| Crystal | Symmetry | System | Method | Remark | Result | measured |
|---|---|---|---|---|---|---|
| WC-type RuB | - | - | GGA-PBEsol | - | resistivity at 300 K 6.2 μΩ cm | - |
| CrReB2 | Amm2 | - | r2SCAN meta-GGA | - | volume 9.1 Å³/atom | - |
| AlCrBi2O6 | R3 | - | TM | - | magnetic moment 0.30 μB/atom | - |
| Bi3SbSi2O10 | P1 | - | r2SCAN meta-GGA | - | formation energy -1.97 eV/atom | - |
| Ga2Ti6C | P-62m | - | HSE06 hybrid DFT | - | calculated band gap 0.00 eV | - |
| In7P2As3Sb2 | R3m | -1.5% uniaxial strain along [1-100] | r2SCAN meta-GGA | - | mean transverse strain 0.443 % | - |
| GaMgTlCl6 | P312 | - | DFT-LDA | - | hole mass (harmonic mean over directions) 0.627 m_e | - |
| AcMgGeBr | R-3m | at 0.5 GPa | DD-PBE0 | - | calculated band gap 1.43 eV | - |
| Zr2S4Br3Cl | P1 | - | SCAN | doubtful: it includes the strain energy of another functional's geometry | formation energy -1.50 eV/atom | - |
| Al6AgSr | P4/mmm | - | r2SCAN meta-GGA | - | resistivity at 300 K 17.9 μΩ cm | - |
| HgAg2I4 | P-42m | - | r2SCAN meta-GGA | - | lattice constant a 6.499 Å; lattice constant c 6.371 Å; density 5.701 g/cm³; mean distance to the nearest neighbour 2.843 Å | a = 6.34, c = 6.34 Å (diffraction); HgAg2I4 (I-4): density 6.02 g/cm³ |
| Tl2Ba2O5 | Ima2 | +2.4% biaxial strain in the (001) plane | r2SCAN meta-GGA | - | longest distance from Ba to its first shell of neighbours 2.998 Å; strain normal to the (001) plane -2.313 % | - |
| Bi2O2S | Pnnm | - | WC | - | calculated band gap 0.82 eV | - |
| Al3Cu2La | P6/mmm | - | GGA-PBEsol | - | density of states within about 0.2 eV of the Fermi level 0.313 states/eV per atom; shear modulus (Hill average) 59.97 GPa; Young's modulus (Hill average) 149.7 GPa; elastic constant C11 160.3 GPa; elastic constant C12 62.35 GPa; elastic constant C13 66.56 GPa | - |
| BaPb2O3 | Immm | - | AM05 | - | hole mass (harmonic mean over directions) 0.366 m_e | - |
| Sc2HfZrN2O4 | C2 | - | r2SCAN meta-GGA | - | mean distance from the Sc site to its 5 nearest neighbours 2.164 Å | - |